Computed values

[DFT-PBE] LaSc2S4Br in P4/mmm: volume = 29.7 Å³ per atom
[DFT-PBEsol] CsPbClI2 in Pmmm: transverse elastic wave velocity in the polycrystal = 1.102 km/s, Debye temperature (elastic) = 106.0 K
[DFT-PBE] ZnMgO2 in P3m1, No. 156, uniaxial strain ε = +2% along [0001]: elastic strain energy = 1.659 meV/atom, tension-positive uniaxial stress = 2.168 GPa
[DFT-PBE] HfGeSi2O8 in C2, No. 5 (remark: doubtful): hole effective mass (harmonic mean over directions) = 3.106 mₑ
[WC] GeSi3C3Sn in P3m1, No. 156 (remark: doubtful: it includes the strain energy of another functional's geometry): ΔE_f = 0.39 eV/atom
[DFT-PBE] Ba3TaTi2O9 in P4/mmm, +3% uniaxial strain along [110]: tension-positive uniaxial stress = 7.181 GPa
[DFT-PBEsol] SnGeSi2O8 in Imm2, -2% biaxial strain in the (010) plane: longest O–X distance (X = first-shell neighbor) = 2.008 Å, relative change in the (010) interplanar spacing = 0.692 %
[SCAN] hexagonal-diamond germanium in P63/mmc, No. 194: volume = 22.9 Å³ per atom [experiment: Ge (Fd-3m): volume 22.64 Å³/atom (298 K, diffraction)]
[rev-vdW-DF2] SnGeTe4 in Cmc21, No. 36: N(E) within ~0.4 eV of E_F = 0.448 states/eV per atom
[DFT-r2SCAN] lithium oxide in Fm-3m, No. 225, biaxial ε_∥ = -1%, (111) plane: computed band gap = 5.73 eV [experiment: unstrained Li2O (Fm-3m): band gap 8.0 eV]
[TPSS] ThReB4 in Cmmm: N(E) within ~0.4 eV of E_F = 0.259 states/eV per atom
[DFT-PBEsol] NiCo3Si8 in Pmmm, No. 47, biaxial ε_∥ = +2%, (001) plane: length of lattice vector a = 3.837 Å, b-axis lattice constant = 5.430 Å, lattice parameter c = 7.402 Å, mass per unit volume = 4.955 g/cm³, mean nearest-neighbour distance = 2.303 Å, distance from nickel to the closest atom in its first coordination shell = 2.343 Å
[DFT-HSE06] ZnMnO3 in I4/mcm: max. atomic spin moment m_s = 2.806 μB
[DFT (LDA)] Y2Sc3N5 in C2/m, No. 12: ΔE_f = -2.26 eV/atom
[DFT (LDA)] Sn2Ge2SeTe3 in Cm, No. 8: effective mass of electrons = 0.21 mₑ
[DFT-r2SCAN] Sb3Al3P5As in Pmm2, No. 25: computed band gap = 0.00 eV
[PBE+U] Hf2LaNaO6 in P4/mmm, No. 123, same cell size and shape as NaLaTi2O6 (remark: doubtful): hole effective mass (harmonic mean over directions) = 1.583 mₑ
[DFT-PBEsol] CdHgH2F2 in Cmmm (remark: doubtful: it includes the strain energy of another functional's geometry): ΔE_f = -0.69 eV/atom
[DFT-PBEsol] SiCO4 in P2, No. 3, (010) biaxial strain, ε_∥ = -3.6%, ε_⊥ = 0: effective mass of electrons = 0.58 mₑ
[PW91] SbAsN2, sheet: electron affinity (EA) = 3.06 eV
[DFT-r2SCAN] Al2Se3 in Cc (remark: doubtful: it includes the strain energy of another functional's geometry): ΔE_f = -1.00 eV/atom [experiment: formation enthalpy -569 kJ/mol (298 K, thermochemical tables)]
[DFT-PBEsol] indium bismuthide in Fm-3m, No. 225: N(E) within ~0.2 eV of E_F = 0.634 states/eV per atom, average v_F = 11.13 10⁵ m/s
[DFT-PBEsol] NiFe2 in Fm-3m, No. 225 (remark: without LO-TO splitting): highest-frequency Γ mode without LO–TO splitting = 274 1/cm
[WC] Bi2Mg2Ca in P-3m1, No. 164, same cell size and shape as CaMg2Sb2: single-crystal elastic constant C33 = 74.52 GPa, single-crystal elastic constant C44 = 32.72 GPa, Poisson's ratio (Hill) = 0.266, speed of sound (longitudinal, polycrystalline) = 3.790 km/s, transverse elastic wave velocity in the polycrystal = 2.141 km/s, Debye temperature (elastic) = 233.1 K
[PBE+D3(BJ)] spinel germanium nitride, biaxial ε_∥ = +0.75%, (001) plane: volume = 10.3 Å³ per atom
[DFT-PBEsol] cadmium sulphide in P63mc, No. 186: ΔE_f = -0.64 eV/atom [experiment: CdS (wurtzite, P63mc): formation enthalpy -144.3 kJ/mol (298 K)]
[PBE+SOC] Sn3Si4C5Ge2 in Cm, No. 8 (remark: doubtful: it includes the strain energy of another functional's geometry): ΔE_f = 0.39 eV/atom
[DFT-PBEsol] CuCoNb in Imma, No. 74, +2.4% strain along the [001] axis, no transverse cell relaxation (remark: doubtful): net spin moment = 0.12 μ_B/atom
[DFT-r2SCAN] Au2In6Sn in P-3m1, -2.4% biaxial strain in the (0001) plane: length of lattice vector a = 4.587 Å, lattice parameter c = 24.79 Å, mass per unit volume = 8.835 g/cm³, mean nearest-neighbour distance = 2.868 Å, distance from tin to the closest atom in its first coordination shell = 2.975 Å, longest Sn–X distance (X = first-shell neighbor) = 3.337 Å
[DFT-r2SCAN] strontium zinc oxide in Pnma, No. 62: hole effective mass (harmonic mean over directions) = 1.664 mₑ
[HSE06@PBE] M'-YTaO4 in P2/c, +1% uniaxial strain along [010]: computed band gap = 5.97 eV [experiment: YTaO4 (P2/c): optical gap 5.1 eV (at an unstated temperature, from absorption and luminescence, on a powder)]
[LAK] D023 hafnium trialuminide, external pressure of 10 GPa: N(E) within ~0.2 eV of E_F = 0.257 states/eV per atom